Computed values

crystal; space group; system; functional; remark; calculated bandgap energy [eV]; experiment
BeSc₂P₂S; P-6m2, #187; -; PBE0; -; 1.9; -
cubic BaF2; Fm-3m; -; vdW-DF-C09; -; 6.8; band gap = 10.6 eV (probably a direct gap, at 298 K, by two-photon absorption)
Y₃Sc₂In₃N₈; Cm, #8; +3% biaxial (010) strain at constant perpendicular cell length; r2SCAN meta-GGA; -; 1.3; -
Y₂ScGaN₄; Cm, #8; -; LDA (VWN); -; 0.7; -
SnHgS₂; P-4m2, #115; -; r2SCAN meta-GGA; doubtful: the gap is so narrow that the bands may be crossed or inverted; 0.1; -
NbO; Pm-3m, #221; +2% biaxial (001) strain at constant perpendicular cell length; DFT (PBE); -; 0.0; unstrained NbO (Pm-3m): band gap = 0 eV (a metal, no gap)
Na₂H₃CO₄F; P2₁/m, #11; biaxially strained by +2% in the (010) plane; HSE06@PBE; -; 7.0; -
hcp Tm; -; -3% uniaxial deformation along [11-20], cell otherwise fixed; DFT (PBE); -; 0.0; unstrained Tm (P63/mmc): band gap = 0 eV (a metal, no gap)
TiSTe; -; 2D sheet, in the unit cell of HfSTe; HSE06 hybrid DFT; doubtful: the gap is so narrow that the bands may be crossed or inverted; 0.1; -
ordered Si₀.₅Ge₂.₅N₄; Pm, #6; biaxially strained by -3% in the (010) plane; DFT (PBEsol); -; 2.8; -
ordered AlAs₀.₇₅Sb₀.₂₅; Cm, #8; biaxially strained by +3% in the (010) plane; HSE06@PBE; -; 1.3; -
Ga₄C; R-3m, #166; biaxially strained by -1% in the (0001) plane; DFT (PBE); -; 0.0; -
Ge7Si3; R3m; -; HSEsol; -; 1.0; -
Sn₆O; P-31m, #162; -; WC; -; 0.0; -
B₅NP₄; Cm, #8; uniaxial strain ε = -3% along [010]; HSE06@PBE; -; 1.3; -
InGaAsSb; Pmm2; +0.75% biaxial strain in the (010) plane; DFT (PBEsol); -; 0.0; -